DFT results

Within MACE-MPA-0 (machine-learned potential), Cs4NBr (P-43m) is found to have an average volume per atom of 66.5 Å³/atom. Au3Zn (Pm-3m) was studied in GGA-PBEsol, where its average volume per atom equals 16.3 Å³/atom. Measurements on Au3Zn (Cmce) find a volume of 16.26 Å³/atom (diffraction).